{"formula": "Ag5AsO6", "sg": "C2/m", "xc": "DFT (r2SCAN)", "ħω_p (intraband, unscreened) [eV]": 1.41, "smallest principal Drude plasma energy ħω_p [eV]": 1.25, "total solar absorptance of an opaque surface [%]": 68, "visible light transmittance of a 10 nm film [%]": 75, "hyperbolic bandwidth [eV]": 0.30, "mean ε2 over 800–2500 nm (interband only, no Drude term)": 14}
{"formula": "AlCuSrTe₃", "sg": "P2₁/m, no. 11", "xc": "r²SCAN+rVV10 shifted to the HSE06 gap", "refractive index in the long-wavelength limit": 3.03, "electronic contribution to the dielectric constant": 9.16, "n(589 nm)": 3.42, "long-wavelength refractive-index anisotropy": 0.246, "birefringence (λ = 589 nm)": 0.532, "absorption threshold for vertical transitions at α = 1 μm⁻¹ [eV]": 0.98}
{"formula": "Zn₂PdMn", "sg": "I4/mmm, no. 139", "xc": "DFT (r2SCAN)", "electric field gradient V_zz at Mn [×10²¹ V/m²]": 4.72, "quadrupole asymmetry parameter for manganese": 0.02, "absolute value of the nuclear quadrupole coupling constant of manganese [MHz]": 37.7, "highest pure quadrupole resonance frequency of manganese [MHz]": 11.3, "electric field gradient V_zz at Pd [×10²¹ V/m²]": -2.94, "quadrupole asymmetry parameter for palladium": 0.39}
{"formula": "TiAgNa₂F₈", "sg": "Cmmm, no. 65", "xc": "DFT (r2SCAN)", "mean atoms-in-molecules (AIM) basin volume for Na [Å^3]": 8.1, "mean atoms-in-molecules (AIM) basin volume for Ag [Å^3]": 17.0, "mean atoms-in-molecules (AIM) basin volume for Ti [Å^3]": 6.5, "mean atoms-in-molecules (AIM) basin volume for F [Å^3]": 15.9}
{"formula": "Hf₂ON₂", "sg": "C2/m, no. 12", "xc": "DFT (r2SCAN)", "energy separation between the two highest valence bands [eV]": 0.16}
{"formula": "OsCs₄O₄", "sg": "I4/m, no. 87", "xc": "DFT (r2SCAN)", "average electron effective mass [m_0]": 18.00}
{"formula": "monoclinic Ga2S3", "sg": "Cc", "xc": "DFT (r2SCAN)", "V/N [Å³ per atom]": 21.8, "measured": "volume 21.34 Å³/atom (294 K, diffraction)"}
{"formula": "IrFe₂V", "sg": "P4/mmm, no. 123", "xc": "DFT (r2SCAN)", "3d-projected local density of states at the Fermi level per eV per vanadium atom": 0.66, "3d-projected local density of states at the Fermi level per eV per iron atom": 0.70, "5d-projected local density of states at the Fermi level per eV per iridium atom": 0.40}
{"formula": "CaHf15O31", "sg": "P1", "xc": "DFT (r2SCAN)", "hole effective mass at 8° from [110] [m_0]": 1.7, "hole effective mass at 7° from the normal to the ab plane [m_0]": 6.2, "hole effective mass at 3° from [11̄0] [m_0]": 14}
{"formula": "BaPtS3", "sg": "P63/mmc", "xc": "DFT (r2SCAN)", "average electron effective mass [m_0]": 0.46}
{"formula": "K4ScNp3O12", "sg": "Im-3m", "xc": "DFT (r2SCAN)", "first-neighbor distance r(Np–O) [Å]": 2.03, "first-neighbor distance r(Sc–O) [Å]": 2.17, "first-neighbor distance r(K–O) [Å]": 2.97}
{"formula": "Bi₂Pd₈Mn", "sg": "Immm, no. 71", "xc": "DFT (r2SCAN)", "electric field gradient V_zz at Mn [×10²¹ V/m²]": -0.44, "quadrupole asymmetry parameter for manganese": 0.20, "absolute value of the nuclear quadrupole coupling constant of manganese [MHz]": 3.50, "highest pure quadrupole resonance frequency of manganese [MHz]": 1.04, "electric field gradient V_zz at Bi [×10²¹ V/m²]": -18.7, "quadrupole asymmetry parameter for bismuth": 0.56}
{"formula": "Pd7InP2Te2", "sg": "I4/mmm", "xc": "DFT (r2SCAN)", "Pd 4d orbital occupancy per atom": 9.2, "normalized first moment of the occupied Pd 4d projected density of states about E_F [eV]": -3.38, "In 5s orbital occupancy per atom": 1.2, "normalized first moment of the occupied In 5s projected density of states about E_F [eV]": -5.87, "In 5p orbital occupancy per atom": 2.0, "normalized first moment of the occupied In 5p projected density of states about E_F [eV]": -3.72}
{"formula": "K₂C₃O₃N₃H", "sg": "Cmcm, no. 63", "xc": "r²SCAN with spin–orbit coupling", "spin-splitting energy ΔE (VB) [meV]": 0.00, "spin-splitting coefficient α_VB [eV Å]": 0.00, "CB spin splitting [meV]": 0.00, "CB spin-splitting coefficient α [eV Å]": 0.00}
{"formula": "AlMo₂V₅", "sg": "I4/mmm, no. 139", "xc": "DFT (r2SCAN)", "V 3d orbital occupancy per atom": 3.9, "normalized first moment of the occupied V 3d projected density of states about E_F [eV]": -1.49, "Mo 4d orbital occupancy per atom": 5.4, "normalized first moment of the occupied Mo 4d projected density of states about E_F [eV]": -2.21, "Al 3p orbital occupancy per atom": 2.7, "normalized first moment of the occupied Al 3p projected density of states about E_F [eV]": -2.70}
{"formula": "Ag₂B₂Se₃S", "sg": "C2, no. 5", "xc": "DFT (r2SCAN)", "stiffness coefficient c46 [GPa]": -11.5}
{"formula": "Pm₂O₅C", "sg": "Cmcm, no. 63", "xc": "DFT (r2SCAN)", "average electron effective mass [m_0]": 1.00}
{"formula": "Ga₂ZnCuBa", "sg": "I4̄m2, no. 119", "xc": "DFT (r2SCAN)", "worst-axis resistivity scaling figure of merit ρ_0 × λ [×10⁻¹⁶ Ω m²]": 16.7}
{"formula": "FeP₄", "sg": "P2₁/c, no. 14", "xc": "DFT (r2SCAN)", "Fe 3d orbital occupancy per atom": 7.1, "iron 3d band centre (filled states only, valence band top at zero) [eV]": -1.48, "P 3p orbital occupancy per atom": 3.4, "phosphorus 3p band centre (filled states only, valence band top at zero) [eV]": -4.65}
{"formula": "ScRh6Sn4", "sg": "P-6m2", "xc": "DFT (r2SCAN)", "mean atoms-in-molecules (AIM) basin volume for Sc [Å^3]": 13.1, "mean atoms-in-molecules (AIM) basin volume for Rh [Å^3]": 18.9, "mean atoms-in-molecules (AIM) basin volume for Sn [Å^3]": 17.2}
{"formula": "Ag₃Sr₂Ba", "sg": "P4/mmm, no. 123", "xc": "DFT (r2SCAN)", "interband contribution to ε_2 at 0.5 eV": 27, "interband contribution to ε_2 at 0.75 eV": 7.4, "interband contribution to ε_2 at 1 eV": 5.2, "interband contribution to ε_2 at 1.25 eV": 5.3, "interband contribution to ε_2 at 1.5 eV": 4.1, "interband contribution to ε_2 at 2 eV": 8.3}
{"formula": "Ag₄OF₂", "sg": "I4/mmm, no. 139", "xc": "DFT (r2SCAN)", "ΔE_f [eV/atom]": -0.66}
{"formula": "BiSn₃Rh₄Ba₂", "sg": "P4̄m2, no. 115", "xc": "DFT (r2SCAN)", "net μ_spin (SOC) [μB per formula unit]": 0.31}
{"formula": "2H-MoSe2", "sg": "P63/mmc", "xc": "r²SCAN+rVV10 shifted to the HSE06 gap", "theoretical onset–gap separation (E_onset − E_gap) [eV]": 0.40, "absorption threshold for vertical transitions at α = 10 μm⁻¹ [eV]": 1.90, "direct optical absorption coefficient α at λ = 589 nm [per μm]": 14, "ideal solar conversion efficiency of a 0.5 micron thick PV cell without phonon-assisted absorption [%]": 18.9}